Calculated properties

| Crystal | Space group | Case | Method | Remark | Result | experimental value |
|---|---|---|---|---|---|---|
| monoclinic C10H8BrN3O2 | P21/m | -1% biaxial strain in the (001) plane | r²SCAN | doubtful | electron effective mass 8.30 mₑ | - |
| monoclinic C2H5Cl | P21/c | - | r2SCAN+D3(BJ) | - | volume 10 Å3/atom | volume = 11.05 Å³/atom (120 K, diffraction) |